First-principles data

Crystal, Space group, Case, Functional, Remark, Result, experiment
2H-GaAs(101̄0), -, 10.4-Å-thick slab, optB88-vdW, -, ionization energy 5.02 eV, GaAs (F-43m): ionisation energy 5.5 eV (sum of gap and electron affinity)
monoclinic ZnSnO₃, C2/m, -, GGA-PBE, -, shear modulus (Hill average) 45.74 GPa; Young's modulus (Hill average) 121.5 GPa, -
monoclinic Zn₂SnGeN₄, Pc, -, GLLB-SC, -, electron effective mass 0.14 electron masses, -
hexagonal Li₃Mg₃Hg₂, P6̄m2, "substitutional copper impurity at the mercury site (Cu(Hg)) (site 2 of 2), 1 out of 6", GGA-PBEsol, -, lattice constant a 5.963 Å; lattice constant c 4.812 Å; mean distance from the doped site to its 12 nearest neighbours 2.906 Å; change in volume per atom -1.842 %, -
monoclinic Ag₂BrI(100), C2/m, 12.8-Å-thick slab, revPBE, "doubtful: the cells may differ in a second way, such as a distortion that only some of them made, so their differences needn't come from the stated change", electron affinity 3.80 eV, -
orthorhombic YbBiSb(010), Amm2, 9.1-Å-thick slab, r²SCAN, -, work function 3.73 eV, -
CsCl-type RuAl(110), -, 4.2-Å-thick slab, GGA-PBEsol, -, work function 4.79 eV, -
trigonal Cs₂PtC₂(112̄0), P3̄m1, 11.5-Å-thick slab, GGA-PBE, -, ionization energy 1.90 eV, -
monoclinic NbWHfTiO₈, Pm, -, r²SCAN, -, formation energy -2.89 eV per atom, -
tetragonal Bi₂O₂Se, I4/mmm, "neutral selenium interstitial (Seᵢ), 25-atom supercell, referenced to the pure elements", AM05, doubtful: it includes the strain energy of another functional's geometry, formation energy 2.89 eV, -
orthorhombic MnFeNi₂(110), Pmmm, 6.0-Å-thick slab, DFT-LDA, not the ground state; doubtful: it includes the strain energy of another functional's geometry, surface energy 3.21 J/m², -
tetragonal Pb₂SSe(100), P4/nmm, 4.3-Å-thick slab, SevenNet-l3i5 (machine-learned potential), -, surface energy 0.15 J/m², -
rhombohedral CdHfCl₆, R3, -, PBE+D3(BJ), doubtful, hole mass (harmonic mean over directions) 2.068 m_e, -
monoclinic Ca₄F₆BrCl, Pm, -, GGA-PBEsol, -, volume 17.1 Å³ per atom, -
monoclinic In₃Ga₃Al₂Sb₈, Cm, -, DFT-LDA, -, mean distance from Ga to its 4 nearest neighbours 2.654 Å; mean distance from In to its 4 nearest neighbours 2.767 Å, -
orthorhombic AgTaS₃, Pnma, -, HSE06@PBE, -, calculated band gap 1.39 eV, -
monoclinic HfGeSn₄N₈, Pm, -, PET-OMat-S (machine-learned potential), -, volume 16.3 Å³ per atom, -
tetragonal Sr₃Hf₂TaO₉, P4/mmm, "substitutional chlorine impurity at the oxygen site (Cl(O)) (site 2 of 4), 1 out of 18", vdW-DF-cx, doubtful: it includes the strain energy of another functional's geometry, substitution energy 4.95 eV, -
rhombohedral CsCaH₃, R3̄m, "substitutional lutetium impurity at the calcium site (Lu(Ca)), at a (111) biaxial strain of -1% (ordered structure's axes), site fraction 1/7", MACE-MPA-0+D3(BJ) (machine-learned potential), -, substitution energy 0.20 eV, -
AgAl3, P-6m2, "(11-20) surface, 10.1 Å film", PET-MAD-S 1.6 (machine-learned potential), -, surface energy 1.04 J/m², -
orthorhombic Zr₆CN₅, Cmmm, -, MACE-MPA-0 (machine-learned potential), -, bulk modulus 246 GPa, -
rhombohedral Sc₂BiAlO₆, R3, "neutral bismuth vacancy (V(Bi)), 40-atom supercell, referenced to the pure elements", DFT-LDA, doubtful: it includes the strain energy of another functional's geometry, formation energy 4.36 eV, -
NbTiGe2, Cmmm, "(010) surface, 4.8 Å film", GGA-PBE, -, density of states within about 0.2 eV of the Fermi level 0.707 states/eV per atom, -
triclinic Bi₄S₃Te₃, P1̄, "neutral bismuth antisite on the tellurium site (Bi(Te)) (6-fold site), 30-atom supercell, referenced to the pure elements", SevenNet-0+D3(BJ) (machine-learned potential), -, formation energy 0.83 eV, -
monoclinic PdPt₂Co₃O₆, C2/m, -, PET-OMat-S (machine-learned potential), -, volume 10.5 Å³ per atom, -
orthorhombic TiNiSi₂, Pmn2₁, -, WC, -, density of states within about 0.2 eV of the Fermi level 0.364 states/eV per atom, -
monoclinic Si₂CGe(010), Cm, 6.8-Å-thick slab, PET-MAD-S 1.6 (machine-learned potential), -, surface energy 1.22 J/m², -
layered alpha-LiAlO₂, -, "neutral hydrogen interstitial (Hᵢ), supercell of 28 atoms", HSE06@PBE, doubtful, calculated widest gap near the Fermi level 3.357 eV, -
trigonal Ge₇C, P3m1, "substitutional indium impurity at the germanium site (In(Ge)) (site 5 of 7), 1 out of 28", GGA-PBEsol, -, density of states within about 0.4 eV of the Fermi level 0.165 states/eV per atom, -
hexagonal Cu₃Sn, P6₃/mmc, -, r²SCAN, -, volume 14.0 Å³ per atom, "Cu3Sn (Cmcm): volume 14.27 Å³/atom (293 K, diffraction)"
1T-TiSSe, P3m1, "ultrathin sheet, 1-layer-thick film", r²SCAN+SOC, doubtful: it includes the strain energy of another functional's geometry, cleavage energy 0.08 J/m², -
Ga3Al3PAs5, P3m1, "Sn substituting for As (site 5 of 5), 6.67% Sn", HSE, doubtful, net spin moment of the cell 0.000 μB; largest spin moment on one atom 0.000 μB, -